Ag1 La2 Mg4 Pt1 (Amm2), (110) surface, 5.8 Å thick film
functional: r2SCAN
calculated band gap Eg: 0.00 eV

NaO (disodium peroxide) (Immm), (010) surface, 14.5 Å thick film
functional: r²SCAN+rVV10
calculated band gap Eg: 1.95 eV

Ca2 O8 Ti3 (C2/m), (110) surface, 15.7 Å thick film
functional: HISS
calculated band gap Eg: 5.24 eV

La1 O1 S1 (Cmce)
functional: LDA
calculated band gap Eg: 1.35 eV
experiment: band gap = 2.56 eV (powder, diffuse reflectance)

Ni2 Pt1 Zn3 Zr3 (P-62m)
functional: HISS
calculated band gap Eg: 0.00 eV

perovskite lanthanum yttriate
functional: r2SCAN
calculated band gap Eg: 5.06 eV

CrB-type YSi (Cmcm), (001) surface, 5.7 Å film
functional: LDA
calculated band gap Eg: 0.00 eV
experiment: bulk YSi (Cmcm): band gap = 0 eV (metallic, no gap)

Po (Pm-3m), (110) surface, 11.7 Å film
functional: HSE06
calculated band gap Eg: 0.00 eV
experiment: bulk Po (Pm-3m): band gap = 0 eV (metallic, no gap)

La4 Pd4 Sn1 Zn3 (Pm)
functional: PBEsol
calculated band gap Eg: 0.00 eV

Al5 Co2 Cu2 Ir1 (C2/m)
functional: MS1
calculated band gap Eg: 0.00 eV

Mn1 Rh1 Zr2, thin film exposing the (110) face, about 11 Å thick, with iron in place of the outermost manganese
functional: HSE12
calculated band gap Eg: 0.00 eV

SnS (P4/nmm), (001) surface, 11.5 Å film
functional: LDA
calculated band gap Eg: 0.93 eV
experiment: bulk SnS (Pnma): band gap = 1.07 eV

As2 In5 N3 (R-3m), (11-20) surface, 3.5 Å thick film
functional: r2SCAN
calculated band gap Eg: 0.69 eV

Cu1 O2 Pd1 (R-3m)
functional: optPBE-vdW
calculated band gap Eg: 0.00 eV

As1 Co1 Hf1 Zr1, thin film exposing the (100) face, thickness ≈ 10 Å, indices referred to the ordered cell
functional: HSE06
calculated band gap Eg: 0.00 eV

Rh1 Ta2 Zr2 (I4/mmm), (101) surface, 9.7 Å thick film
functional: HSE06
calculated band gap Eg: 0.00 eV

Hf4 Rh5 Sc1 (P4/mmm)
functional: r²SCAN+SOC
calculated band gap Eg: 0.00 eV

Co4 Ru1 Zr1 (F-43m)
functional: PBEsol
calculated band gap Eg: 0.00 eV

Au1 Ni1 Pd1 Ti1 (I-4m2), (100) surface, 11.5 Å thick film
functional: HSE06
calculated band gap Eg: 0.00 eV

MgZrCo (Cmcm)
functional: r²SCAN+rVV10
calculated band gap Eg: 0.00 eV

C2 La2 O1, thin film exposing the (010) face, thickness ≈ 9 Å, indices referred to the ordered cell
functional: BLYP
calculated band gap Eg: 0.00 eV

BaNiAuP (P4/nmm), (100) surface, 3.9 Å film
functional: HSE06
calculated band gap Eg: 0.64 eV

Pb2 Se1 Te1 (I4_1/amd), (100) surface, 12.6 Å thick film
functional: HISS+SOC
calculated band gap Eg: 1.08 eV
experiment: bulk PbSe0.5Te0.5 (alloy, Fm-3m): band gap = 0.3 eV (300 K, optical gap)

O1 S2 Yb2 (P2_1/c), (010) surface, 6.7 Å thick film
functional: HSE06
remark: 4f levels left out
calculated band gap Eg: 3.35 eV

Cu4 Ti1 (I4/m)
functional: OFR2
calculated band gap Eg: 0.00 eV

Mo1 S6 Te2 W2 Zr1 (Imm2)
functional: HSE06+D3(BJ)
calculated band gap Eg: 0.00 eV

Ag7 Al8 Ni1 (Pm-3m)
functional: HSE03
calculated band gap Eg: 0.00 eV

Rh5 Ru1 Y6 (Cmmm), (010) surface, 21.5 Å thick film
functional: HSE06
calculated band gap Eg: 0.00 eV

V3Mo (Immm)
functional: HSE06
calculated band gap Eg: 0.00 eV

I5 In4 Tl1 (Immm)
functional: HSE03
calculated band gap Eg: 1.81 eV

Cu1 Ge2 La2 Ni1 (P-6m2), (11-20) surface, 4.2 Å thick film
functional: PBEsol
calculated band gap Eg: 0.00 eV

Au5 Re1 (Amm2)
functional: HSE06
calculated band gap Eg: 0.00 eV